Computed values

AlGaPAs in Pmc2<sub>1</sub>, orthorhombic
functional: CHGNet 0.3.0 (machine-learned potential)
volume: 22.1 Å³/atom

willemite-II silicon nitride, (111) biaxial strain, ε = -1.5%
functional: DFT-PBE
volume: 9.5 Å³/atom
lab value: unstrained Si3N4 (P63/m): volume 10.39 Å³/atom (150 K, diffraction)

Hf<sub>2</sub>MoMnAl<sub>2</sub> in Amm2, orthorhombic, (010) biaxial strain, ε = +1%
functional: DFT-PBE
volume: 17.0 Å³/atom

fluorite-type cobalt disilicide
functional: DFT-PBE
volume: 12.8 Å³/atom
lab value: volume 12.87 Å³/atom (diffraction)

RbCdSb in P4/nmm, tetragonal, (001) biaxial strain, ε = +2.4%
functional: optB88-vdW
volume: 35.3 Å³/atom

AsSbSeTe<sub>2</sub> in R3m, rhombohedral
functional: PBE+D3(BJ)
volume: 27.5 Å³/atom

SnGe<sub>2</sub>O<sub>3</sub> in I4/mmm, tetragonal
functional: DFT-PBEsol
volume: 17.0 Å³/atom

manganese selenate in Cmcm, orthorhombic, magnetic ordering: ferromagnetic
functional: SCAN
volume: 13.0 Å³/atom
lab value: MnSeO4 (Pnma): volume 13.39 Å³/atom (diffraction)

InB<sub>5</sub>N<sub>6</sub> in Cm, monoclinic
functional: DFT-r2SCAN
volume: 7.9 Å³/atom

FeWS3Se in P3m1, pressurized to 1.5 GPa
functional: rev-vdW-DF2
volume: 17.1 Å³/atom

TaNbCN in P3m1, at 7.5 GPa
functional: DFT-PBE
volume: 10.6 Å³/atom

W<sub>2</sub>Zr<sub>2</sub>S<sub>3</sub>Se<sub>5</sub> in P3m1, trigonal
functional: vdW-DF-cx
volume: 21.5 Å³/atom

InGaBi<sub>2</sub> in P3m1, trigonal
functional: PET-OMAD-S (machine-learned potential)
volume: 34.8 Å³/atom

CoPt3Si4 in Pm
functional: DFT-PBE
volume: 14.5 Å³/atom

TaWC<sub>2</sub> in Pmm2, orthorhombic
functional: DFT-r2SCAN
volume: 11.0 Å³/atom

scandium oxide in Pna2<sub>1</sub>, orthorhombic
functional: DFT-r2SCAN
volume: 12.3 Å³/atom
lab value: Sc2O3 (Ia-3): volume 11.96 Å³/atom (diffraction)